Calculated properties

compound, symmetry, system, theory, remark, result, experiment
hexagonal Ti₅MoN₆, "P6̄2m, #189", -, BEEF-vdW, -, net magnetization 0.24 μB per atom, -
Pd3Pt5, Amm2, -, GGA-PBEsol, -, compression modulus 253 GPa, -
monoclinic InGaSTe₂, "Cc, #9", "-1.5% (001) biaxial strain, out-of-plane dimension fixed", r²SCAN, -, static dielectric constant ε0 11.6, -
tetragonal TaNbMo₂, "P4/mmm, #123", -, r²SCAN, -, unit-cell edge length a 3.217 angstrom; lattice constant c 6.436 angstrom; crystallographic density Dx 11.61 g/cm3; mean nearest-neighbour (NN) spacing 2.785 angstrom; smallest separation between any molybdenum atom and another atom 2.785 angstrom, -
rhombohedral CdZn₆S₇, "R3m, #160", -, r²SCAN+rVV10, -, orientationally averaged effective hole mass (harmonic average) 0.612 m_e, -
trigonal RbHgAlF₆, "P312, #149", -, GGA-PBEsol, -, calculated lowest direct bandgap 3.256 eV, -
rhombohedral CdZn₄S₃Te₂, "R3m, #160", ε_biax = -0.75% in the (112̄0) plane, GGA-PBEsol, -, lowest zone-centre optic mode frequency (negative when imaginary) 26.55 cm-1, -
Zr3Ti3Si2P, P-62m, -, GGA-PBEsol, -, electron-phonon resistivity at 300 K 34.0 uOhm cm, -
trigonal SrMg₅Bi₄, "P3̄m1, #164", -, PET-OMat-S+D3(BJ) (machine-learned potential), -, elastic stiffness constant C44 20.94 GPa; Poisson's ratio (Hill) 0.308; polycrystalline longitudinal sound velocity 3.246 km/s; isotropic aggregate VS 1.711 km/s; Debye temperature from elastic wave velocities 184.9 K, -
tetragonal Pt₂AgGa, "I4/mmm, #139", -, r²SCAN, -, mean density of states in a window of roughly ±0.2 eV centred on EF 0.249 states/eV per atom; Fermi-surface average of vF 10.44 10⁵ m/s, -
Ba2SrCaAg, P4/mmm, -, vdW-DF-cx, -, ΔEf 0.04 eV per atom, -
monoclinic Ca₃MgPSbI₂, "Pm, #6", -, PET-MAD-S 1.6+D3(BJ) (machine-learned potential), -, lowest zone-centre optic mode frequency (negative when imaginary) 53.00 cm-1, -
cubic La₃YO, "Pm3̄m, #221", -, GGA-PBEsol, -, ΔEf -1.19 eV per atom, -
Ga2NSb, Pmc21, -, r²SCAN, -, average volume per atom 18.7 Å^3/atom, -
Ti6In2ON, Fm-3m, -, MACE-MPA-0 (machine-learned potential), -, VRH shear modulus G 69.11 GPa; E_VRH 175.8 GPa; highest Γ-point phonon frequency of the simulation cell 452.0 cm-1; enthalpy of mixing ΔH_mix from the Pm3̄m end members Ti₃InN and Ti₃InO 1.490 meV/atom; Poisson's ratio (Hill) 0.272; polycrystalline longitudinal sound velocity 6.009 km/s, -
tetragonal LiTi₂As₃, "P4̄m2, #115", -, PET-OMat-S (machine-learned potential), -, elastic stiffness constant C44 27.02 GPa; Poisson's ratio (Hill) 0.310; polycrystalline longitudinal sound velocity 5.177 km/s; isotropic aggregate VS 2.719 km/s; Debye temperature from elastic wave velocities 354.9 K, -
hexagonal YIr, "P6₃/mmc, #194", -, HSE, doubtful: it relaxed to a cell whose proportions differ from the given one's by over 8%, elastic stiffness constant C13 109.5 GPa; elastic stiffness constant C33 180.6 GPa; elastic stiffness constant C44 45.43 GPa; Poisson's ratio (Hill) 0.354; polycrystalline longitudinal sound velocity 3.967 km/s; isotropic aggregate VS 1.885 km/s, -
orthorhombic Rb₂TlSbO₄, "Imm2, #44", at the lattice parameters of Rb₂TlPO₄, r²SCAN, -, lowest zone-centre optic mode frequency (negative when imaginary) 14.60 cm-1; average ε∞ 3.692; static refractive index n(0) averaged over directions 1.921, -
orthorhombic NbW, "Cmme, #67", -, PBEsol+DMFT, -, calculated band-gap energy 0.00 eV, -
V2AgGa, P4/mmm, -, GGA-PBEsol, -, direction-averaged ρλ 8.328 10⁻¹⁶ Ω m²; ρλ figure of merit for basal-plane transport 6.869 10⁻¹⁶ Ω m²; ρλ along the c-axis 14.48 10⁻¹⁶ Ω m²; Poisson's ratio (Hill) 0.366, -
rhombohedral CsCd₂BO₃Cl₂, "R32, #155", -, MS1, -, calculated band-gap energy 2.96 eV, -
Nb8Te3Se, I4mm, -, rVV10, -, average volume per atom 22.0 Å^3/atom, -
tetragonal SrMgSi, "P4₂/mmc, #131", -, DFT-LDA, -, ΔEf -0.12 eV per atom, -
hexagonal NaLiO₂, "P6̄m2, #187", -, GGA-PBEsol, -, average ε∞ 2.787; static refractive index n(0) averaged over directions 1.669, -
tetragonal DyRu₂P₂, "I4/mmm, #139", -, r²SCAN, without LO-TO splitting, top zone-centre optical mode 405 cm-1, -
tetragonal TmLa₂O₄I, "P4/mmm, #123", -, HSE, -, net magnetization 0.25 μB per atom, -
tetragonal TlInTe₂, "I4̄m2, #119", -, GW (G0W0 from HSE06), -, calculated lowest direct bandgap 1.583 eV, -
trigonal SnSb₄Te₇, "P3̄m1, #164", -, r²SCAN+rVV10, -, average volume per atom 32.6 Å^3/atom, -
tetragonal MgZr₃, "I4/mmm, #139", "+1.5% (001) biaxial strain, out-of-plane dimension fixed", GGA-PBEsol, "doubtful: the average over energy may be far from the value at the Fermi level itself, and can even change the other way", mean density of states in a window of roughly ±0.2 eV centred on EF 0.816 states/eV per atom, -
LiTiRhPb, F-43m, -, r²SCAN, -, average volume per atom 16.1 Å^3/atom, -
orthorhombic VRh, "Cmmm, #65", -0.8% [001] uniaxial strain, SevenNet-l3i5 (machine-learned potential), -, average volume per atom 13.7 Å^3/atom, unstrained VRh (P4/mmm): volume = 13.58 Å³/atom (diffraction)
tetragonal TaFe₂Rh, "I4/mmm, #139", at the lattice parameters of CrFe₂Rh, GGA-PBEsol, -, lowest zone-centre optic mode frequency (negative when imaginary) 170.7 cm-1, -